DFT results

Q: What does r2SCAN give for HfNbTi2O8 in Pmmm (-1.2% biaxial strain in the (001) plane)?
A: The volume per atom is 11.1 A^3/atom.

Q: What does WC give for Au2 Cu1 I1 S3 Te1 in Cm, monoclinic (remark: doubtful)?
A: The directionally averaged hole effective mass (harmonic mean) is 1.328 m_e.

Task: estimate the PBE result for Hf2ZrTiO8 in C222 (+1.5% biaxial strain in the (001) plane).
Answer: effective mass of electrons 0.93 m_e

Task: estimate the PBE result for Al4 Pt1 in C2/m, monoclinic (external pressure of 10 GPa).
Answer: electronic DOS in a window of about ±0.2 eV centered on the Fermi energy 0.302 states/eV per atom

Task: estimate the PBEsol result for WMoCo6 in P-6m2 (+0.5% biaxial strain in the (0001) plane).
Answer: volume per atom 11.2 A^3/atom

Task: estimate the r2SCAN result for Al4P2AsSb in Pmm2 (-1% biaxial strain in the (010) plane) (remark: without LO-TO splitting).
Answer: top zone-centre optical mode 414 cm^-1

Task: estimate the LDA result for 3R-ScCuO₂.
Answer: theoretical E_g^dir 2.171 eV
In experiments on it, the optical gap is 3.88 eV (3-layer polytype, powder, UV-vis absorption spectra).

Q: What does PBEsol give for SnGeSTe in R3m (-2.4% biaxial strain in the (0001) plane)?
A: The softest optical mode frequency at q = 0 (negative if unstable) is 72.22 cm^-1.

Task: estimate the PBEsol result for Ba3ZrTi2O9 in P4mm (remark: doubtful).
Answer: directionally averaged hole effective mass (harmonic mean) 1.401 m_e

Task: estimate the PBEsol result for K1 Mo1 S2 in P1̄, triclinic (uniaxial strain ε = +1% along [100]).
Answer: effective mass of electrons 0.57 m_e

Task: estimate the SevenNet-0 (machine-learned potential) result for strontium cerate (SrCeO₃) in P3m1, trigonal.
Answer: volume per atom 15.7 A^3/atom

Q: What does r2SCAN give for C1 Hf4 N4 Zr1 in R3m, rhombohedral?
A: The electronic DOS in a window of about ±0.2 eV centered on the Fermi energy is 0.279 states/eV per atom.

Task: estimate the EAM (force field) result for Au1 Fe1 Pt2 in P4/mmm, tetragonal (remark: not the ground state).
Answer: C44 88.27 GPa, Poisson's ratio (Hill) 0.378, v_L (polycrystal) 4.227 km/s, transverse wave speed c_T in a polycrystalline solid 1.873 km/s and elastic-constant Debye temperature T_D 258.9 K

Q: What does rev-vdW-DF2 give for Ge1 Se1 Sn1 Te1 in Pmn2₁, orthorhombic (remark: doubtful: the gap is so narrow that the bands may be inverted)?
A: The directionally averaged hole effective mass (harmonic mean) is 0.183 m_e.

Q: What does HSE06 give for marcasite-type iron diselenide in Pnnm, orthorhombic?
A: The theoretical E_g^dir is 2.209 eV.

Q: What does PBEsol give for iron platinum (FePt) in Pm3̄m, cubic (remark: not the ground state)?
A: The volume per atom is 13.8 A^3/atom.
Measurements on FePt (P4/mmm) find a volume of 13.70 Å³/atom (diffraction).

Task: estimate the r2SCAN result for Hf1 N2 Zr1 in P3m1, trigonal.
Answer: electronic DOS in a window of about ±0.4 eV centered on the Fermi energy 0.315 states/eV per atom

Task: estimate the EAM (force field) result for beta-nickel monoaluminide.
Answer: v_L (polycrystal) 4.972 km/s, transverse wave speed c_T in a polycrystalline solid 2.133 km/s and elastic-constant Debye temperature T_D 302.8 K

Q: What does PBE+D3(BJ) give for ZrTe2 in P-3m1 (at 4 GPa) (remark: without LO-TO splitting)?
A: The top zone-centre optical mode is 244 cm^-1.

Q: What does PBE give for Ag2 Br2 Cl1 Cu1 in P3m1, trigonal (remark: doubtful: the gap is so narrow that the bands may be inverted)?
A: The effective mass of electrons is 0.21 m_e.

Q: What does CHGNet 0.3.0 (machine-learned potential) give for Mg3 Ni1 O4 in Pm3̄m, cubic (remark: not the ground state)?
A: The bulk modulus K is 136 GPa.

Q: What does r2SCAN give for Al1 N2 Sc1 in P3m1, trigonal (cell parameters taken from AlGaN₂)?
A: The softest optical mode frequency at q = 0 (negative if unstable) is 186.0 cm^-1, the mean clamped-ion dielectric constant is 5.387, the mean long-wavelength refractive index is 2.321 and the birefringence (n_e − n_o) is -0.039.

Task: estimate the LDA result for Ca1 Ga5 in P6̄m2, hexagonal.
Answer: heat of formation -0.01 eV/atom

Task: estimate the PBE result for Ge1 Mg2 O6 Ti1 in Cc, monoclinic.
Answer: effective mass of electrons 0.52 m_e

Task: estimate the PBE result for Co4 Ge7 Ti4 in I4/mmm, tetragonal.
Answer: highest spin magnetic moment among all atomic sites 0.000 μB

Q: What does PET-MAD-S 1.6+D3(BJ) (machine-learned potential) give for K2 Nb1 O6 Ta1 in Pm, monoclinic (ε_biax = -1.5% in the (001) plane)?
A: The energy difference ΔE with respect to the unstrained lattice is 4.553 meV atom⁻¹ and the mean in-plane stress (negative in compression) is -4.077 GPa.

Q: What does WC give for Ge3 Mo1 Si3 W2 in I4mm, tetragonal (ε_biax = +1% in the (001) plane) (remark: doubtful: the average over energy may be far from the value at the Fermi level itself, and can even change the other way)?
A: The electronic DOS in a window of about ±0.2 eV centered on the Fermi energy is 0.159 states/eV per atom.

Task: estimate the r2SCAN+D3(BJ)-ATM result for Ga1 O6 Sc3 in R3, rhombohedral (external pressure of 5 GPa).
Answer: volume per atom 11.5 A^3/atom

Q: What does PBEsol give for Sb1 Sc1 Se1 Te2 in P2₁/m, monoclinic (ε_biax = -1.5% in the (001) plane)?
A: The directionally averaged hole effective mass (harmonic mean) is 0.542 m_e.

Q: What does PBE+D3(BJ) give for Se2 Ta1 Te2 W1 in P3m1, trigonal?
A: The electronic DOS in a window of about ±0.2 eV centered on the Fermi energy is 0.542 states/eV per atom.

Task: estimate the r2SCAN result for wurtzite zinc sulfide in P6₃mc, hexagonal (ε_biax = +2% in the (0001) plane).
Answer: theoretical E_g^dir 2.460 eV
When unstrained ZnS (2H, P63mc) is measured, the band gap is 3.91 eV (2 K, gap at Gamma).

Q: What does PBEsol give for Nb2 Ru5 Ti3 in P2/m, monoclinic?
A: The heat of formation is -0.53 eV/atom.